Calculated properties

Th7Os3 [P63mc] by DFT-r2SCAN => calculated band-gap energy 0.0 eV; vs experiment: band gap 0 eV (D10_2, a metal, no gap)
Pt$_9$Tb$_2$Ge$_3$ [C2/c, #15] by DFT-HSE06 (remark: 4f levels left out) => calculated band-gap energy 0.0 eV
ordered ZnSn$_{0.5}$Ge$_{0.5}$N$_2$ [Pmn2$_1$, #31] by an optimally tuned hybrid with spin-orbit coupling => calculated band-gap energy 2.0 eV
HgInAlSe4 [I-4] by DFT-HSE06 => calculated band-gap energy 1.9 eV
Cd$_8$Mg$_8$O$_{15}$Te [P1, #1] by r2SCANh => calculated band-gap energy 2.0 eV
NiSi$_{16}$N$_{31}$ [R3, #146] by DFT-HSE06 => calculated band-gap energy 2.4 eV
ScIr3B [Pm-3m] by DFT-r2SCAN => calculated band-gap energy 0.0 eV
PdTe$_7$Se$_{32}$ [P1, #1] by DFT-HSE06 => calculated band-gap energy 0.9 eV
La2Cu2Sn [P4/mbm] by DFT-r2SCAN => calculated band-gap energy 0.0 eV
Cd$_2$GeO$_4$ [Pnma, #62], start: r²SCAN by GW (G0W0 from r2SCAN) => calculated band-gap energy 3.7 eV; vs experiment: optical gap 3.15 eV (taken as an indirect transition, at an unstated temperature, from photoelectrolysis spectra)
MgCu$_2$SiS$_4$ [Pmn2$_1$, #31] by DFT-HSE06 => calculated band-gap energy 3.1 eV; vs experiment: band gap 3.2 eV (orthorhombic)
Cu$_{24}$P$_7$NSe$_{16}$S$_{16}$ [Cm, #8] by HSEsol => calculated band-gap energy 1.0 eV
V$_3$Mn$_2$O$_8$ [C2/m, #12] by DFT-r2SCAN => calculated band-gap energy 0.2 eV
N2SeS2O2 [C2/c] by DD-r2SCANH with spin-orbit coupling => calculated band-gap energy 3.2 eV
InEr₂Te [Cmcm] by DFT-HSE06 (remark: 4f levels left out) => calculated band-gap energy 0.0 eV
ordered Mg$_{0.2}$Zn$_{0.8}$O [P3m1, #156] by DFT-HSE06 => calculated band-gap energy 2.7 eV; vs experiment: Mg0.2Zn0.8O (alloy, wurtzite, P63mc): optical gap 3.75 eV (film, 300 K, nominal composition, Mg fraction 0.1725 by EDX, Tauc plot of absorption)